Computed values

Within DFT-r2SCAN, Cd2SSe in P4/mmm (remark: doubtful: the gap is so narrow that the bands may be crossed or inverted) is found to have a calculated energy band gap of 0.10 eV.

Al2CTe (11-20) in R3m (3.6 Å film) was studied in DFT-PBEsol, where its calculated energy band gap equals 1.45 eV.

A 2D sheet of SnZrN2Cl2 in C2/m (1 layer) was studied in optB88-vdW, where its calculated energy band gap equals 1.16 eV.

As measured, bulk HfO2 (monoclinic, P21/c) has a band gap of 5.7 eV. Within HSE06@PBE, t-hafnium oxide (100) (3.6 Å film) is found to have a calculated energy band gap of 5.65 eV.

Measurements on MgSnN2 (alloy, Fm-3m) find a band gap of 2.3 eV. Within DFT-HSE06, magnesium tin nitride in R3m is found to have a calculated energy band gap of 0.71 eV.

Experimentally, SnO (P4/nmm) has a band gap of 0.7 eV. tin monoxide in Pmn21 was studied in HSEsol, where its calculated energy band gap equals 2.13 eV.

In experiments on bulk SnS2 (4-layer polytype, P63mc), the band gap is 2.22 eV (optical absorption). Within HSEsol, a 2D sheet of 4H-tin disulfide in P63mc (1 layer) is found to have a calculated energy band gap of 2.34 eV.

Within WC, Ni4CoFe5 in P2/m is found to have a calculated energy band gap of 0.00 eV.

Hg2CdTe3 (010) in Imm2 (20.8 Å film) was studied in DFT-PBEsol, where its calculated energy band gap equals 0.32 eV.

TaAsO5 in P4/nmm was studied in r2SCANh, where its calculated energy band gap equals 4.79 eV.

yttrium chloride in C2/m was studied in HSE06@PBE, where its calculated energy band gap equals 6.09 eV.

In the lab, Al0.8Ga0.2Sb (alloy, F-43m) shows a band gap of 1.49 eV (300 K, cast ingot, p-type 8.6e17 to 2.8e18 cm-3, optical). Within HSE06@PBE, Al4GaSb5 in Imm2 is found to have a calculated energy band gap of 1.51 eV.

Al2AsP in P-4m2 was studied in HSEsol, where its calculated energy band gap equals 1.85 eV.

CdSbS2Br in C2/m was studied in DFT-r2SCAN, where its calculated energy band gap equals 1.84 eV.

ReGe2 (100) in C2/m (4.0 Å film) was studied in r2SCAN+D3(BJ), where its calculated energy band gap equals 0.00 eV.

Within r2SCANh, Sn2Pd2TiZr in P-4m2 is found to have a calculated energy band gap of 0.95 eV.